First-principles data

formula	symmetry	measured	functional	bulk modulus [GPa]
AgCu3O4	P42/m	-	r²SCAN+U	162
GaAl2As3	Imm2	-	DFT (r2SCAN)	75
Sc3Hf4N8	C2/m	-	DFT (r2SCAN)	221
V3NiB5	Cmcm	-	DFT (r2SCAN)	283
MgAl3NOF12	Cm	-	r²SCAN+rVV10	69
PbTe2	Pa-3	-	DFT (r2SCAN)	32
Cs3TlSb2	C2/m	-	DFT (r2SCAN)	10
Sc3Ta3Au4	P4/mmm	-	DFT (PBEsol)	145
EuPdIn2	Cmcm	-	DFT (r2SCAN)	64
ScZrRu2	Fm-3m	-	DFT (r2SCAN)	177
Ga4As2S3	Cmc21	-	r²SCAN+rVV10	46
FeO(OH)	R3m	FeO(OH) (phase not stated): bulk modulus = 111 GPa	r²SCAN+rVV10	100
Li3Hf2TaIr2PtGa2Si	Cm	-	DFT (r2SCAN)	170
Pb3Ga4Al6HfO20	C2/m	-	DFT (r2SCAN)	116
ErCuO2	R-3m	-	r²SCAN+U	134
FeNbO4	P-421m	-	r²SCAN+U	213
La3Ni2O7	P21/m	La3Ni2O7 (bilayer Ruddlesden-Popper (2222), Cmcm): bulk modulus = 143.6 GPa (single crystal, high-pressure single-crystal XRD)	r²SCAN+U	151
Zn3ZrSb8O17	P1	-	r²SCAN+rVV10	59
BaPt3Si	P4mm	-	DFT (PBEsol)	136
TaV2O6(PO4)	P4/n	-	r²SCAN+U	45
RuOs2B6	Pmmn	-	DFT (r2SCAN)	315
ScSbO4	Pnc2	-	DFT (r2SCAN)	185
Ni6GeSiB	P-6	-	DFT (r2SCAN)	221
CoIr2Se4	Fd-3m	-	DFT (r2SCAN)	95
Sr2Ru2O7	Cmc21	-	DFT (r2SCAN)	116
Ni2Te	P63/mmc	-	DFT (r2SCAN)	124
Sr4PbO5	C2/m	-	DFT (r2SCAN)	95
Na3MgBiSe	Cc	-	r²SCAN+rVV10	28
Cu2SiO3	Cmc21	-	DFT (r2SCAN)	67
Ba2MgO3	C2/c	-	DFT (r2SCAN)	78
Ca2V3O8	C2/m	-	r²SCAN+U	132
LaMgP2	P21/c	-	DFT (r2SCAN)	46